Calculated properties

PBEsol predicts that Al1 As2 Ga1 In2 P2 (space group No. 42) has a calculated density of 4.661 g/cc, an avg. NN distance rNN of 2.449 angstrom, an a of 8.114 angstrom, a lattice parameter b of 8.165 angstrom, a lattice constant c of 11.57 angstrom and an average nearest-neighbor distance around Ga (CN = 4) of 2.428 angstrom.

PBE predicts that Ni_Co[0] in Co1 Ni1 Si1 (space group No. 216) (24-atom supercell, elemental reference states) has a formation energy of -0.43 eV.

PBEsol+D3(BJ) gives CuPt-ordered In0.5Ga0.5P(11-20) (space group No. 160) (6.0 Å thick) an electron affinity χ of 4.87 eV.

Experiment gives SnSe2 (P-3m1) a band gap of 1.23 eV (piezoreflectance and absorption). HSE06@PBE predicts that 1T-SnSe2 (space group P-3m1) has a theoretical energy gap of 0.92 eV.

LDA gives V_Mo[0] (site 2 of 2) in molybdenum mononitride (MoN) (space group No. 159) (48 atoms/cell) an average nearest-neighbor outward relaxation at the defect site of -0.005 angstrom and a maximum atomic displacement in the host lattice of 0.164 angstrom.

Experimentally, NiAl (Pm-3m) has a = 2.882 Å (B2) and a density of 5.86 g/cm³. PBE gives β-nickel monoaluminide an a of 2.893 angstrom, a calculated density of 5.875 g/cc, an avg. NN distance rNN of 2.506 angstrom and a shortest interatomic distance d_min of 2.506 angstrom.

mBJ gives K6Au2Si5Ge3 (space group Pm) a theoretical energy gap of 1.18 eV.

PBE predicts that Co1 Rh1 (space group No. 166) has a density of states within about 0.2 eV of the Fermi energy of 1.484 states/eV per atom, a mean Fermi velocity ⟨vF⟩ of 3.588 10⁵ m/s, a spin polarization P close to the Fermi level of -18.86 % and a largest atomic spin magnetic moment of 1.796 Bohr magnetons.

r2SCAN predicts that FeB-type lanthanum monosilicide(001) (space group No. 62) (11.9 Å thick) (remark: doubtful: it includes the strain energy of another functional's geometry) has a surface energy σ of 1.15 J/m^2.

SevenNet-0 (machine-learned potential) predicts that Ag1 H2 K3 N2 (space group No. 160) has a Γ-point frequency of the computational cell's topmost phonon branch of 3112 cm-1.

PBE gives orthorhombic magnesium silicon nitride(010) (space group No. 33) (16.2 Å thick) an ionisation energy of 5.48 eV.

PET-MAD-S 1.6 (machine-learned potential) gives Al1 As3 Ga5 N2 P1 (space group No. 6) a formation enthalpy of -0.29 eV per atom.